Computed values

compound	space group	case	expt.	functional	remark	result
NiScSn	Pnma, no. 62	(100) surface, slab thickness = 6.6 Å	-	r²SCAN	-	D(E) averaged from about 0.2 eV below to about 0.2 eV above EF 0.548 states/eV per atom
CuGePSe	R3m, no. 160	(11-20) surface, slab thickness = 9.6 Å	-	HSE06	-	EA 4.69 eV
In4N6ScY	C2/m, no. 12	-	-	M08-HX	-	computed band gap 4.47 eV
stishovite (silica)	-	(100) surface, slab thickness = 8.4 Å	SiO2 (amorphous): electron affinity 0.9 eV (300 K, approximate)	HSEsol	-	EA 3.30 eV
ZnMoO4 (zinc molybdate)	P2_1/c, no. 14	-	ZnMoO4 (P2/c): band gap 3.17 eV (powder, diffuse reflectance)	PBEsol	-	computed widest DOS gap near the Fermi level EF 4.215 eV; computed energy gap between occupied and unoccupied states 4.215 eV
Mg2ZnN2	C2/m	(100) surface, 4.6 Å film	-	MACE-MPA-0 (machine-learned potential)	-	specific surface energy 1.63 J/m²
cubic BaNbO3	-	-	-	HISS	doubtful	D(E) averaged from about 0.4 eV below to about 0.4 eV above EF 0.247 states/eV per atom
HgTe6Zn5	P-4m2, no. 115	neutral vacancy on the Zn sublattice (site 2 of 3), 24-site supercell, all Δμ = 0 relative to the elemental phases	-	r2SCAN+D3(BJ)-ATM	-	E_f 2.69 eV
PbTe2Zn	-	neutral vacancy on the Pb sublattice in a sheet, supercell size: 36 atoms	-	HISS	doubtful	EA 5.54 eV
CGe5Si6	C2, no. 5	-	-	r2SCAN0	-	computed widest DOS gap near the Fermi level EF 1.433 eV; computed energy gap between occupied and unoccupied states 1.433 eV
Ni2SnY2	P4/mbm, no. 127	(100) surface, slab thickness = 10.9 Å	-	SevenNet-l3i5 (machine-learned potential)	-	specific surface energy 1.04 J/m²
Ag3CsSe2	C2/m, no. 12	Zn on the Ag site (next to 6 Ag and 3 Se), 1-in-18 replacement	-	HSE06	-	computed widest DOS gap near the Fermi level EF 0.875 eV; computed energy gap between occupied and unoccupied states 0.000 eV
Ba2MgAu6Al	-	(11-20) film, about 10 Å thick (on the ordered crystal's own axes), with Cu for the outermost Au	-	r²SCAN	-	work function 3.75 eV
Al2Ir3Mn	P-3m1, no. 164	-	-	SCAN+rVV10	doubtful: it includes the strain energy of another functional's geometry	E_form -0.94 eV/atom
rock-salt tantalum carbide	Fm-3m, no. 225	-	-	N12-SX	-	D(E) averaged from about 0.4 eV below to about 0.4 eV above EF 0.233 states/eV per atom
WB4 (tungsten tetraboride)	P6_3/mmc, no. 194	(10-10) surface, slab thickness = 10.2 Å	-	r2SCAN+SOC	-	work function 5.38 eV
AsLaPdRhSb	P4/nmm, no. 129	(100) surface, slab thickness = 13.4 Å	-	PBEsol	-	work function 4.16 eV
CuTa2W	P4/mmm, no. 123	-	-	PET-OMat-S (machine-learned potential)	-	E_form 0.03 eV/atom
Ba2Cu2Mg	P4/mbm, no. 127	-	-	HSE06	-	D(E) averaged from about 0.4 eV below to about 0.4 eV above EF 0.608 states/eV per atom
Al4Co3	R3m, no. 160	-	-	HSE06	doubtful: it includes the strain energy of another functional's geometry	E_form -0.12 eV/atom
Bi3Ca5O	Fmmm, no. 69	Ge on the Bi site (9-fold site), 1-in-12 replacement	-	PBEsol	-	energy of substitution 0.60 eV
AgGa3PdRhY3	P-6, no. 174	-	-	WC	-	D(E) averaged from about 0.4 eV below to about 0.4 eV above EF 0.712 states/eV per atom
FePdSc2	P4/mmm, no. 123	-	-	TM	-	D(E) averaged from about 0.4 eV below to about 0.4 eV above EF 0.423 states/eV per atom
Ge3Mo4V	C2/c, no. 15	neutral Mo antisite on the vanadium site, supercell size: 32 atoms	-	r2SCAN+SOC	-	D(E) averaged from about 0.4 eV below to about 0.4 eV above EF 0.578 states/eV per atom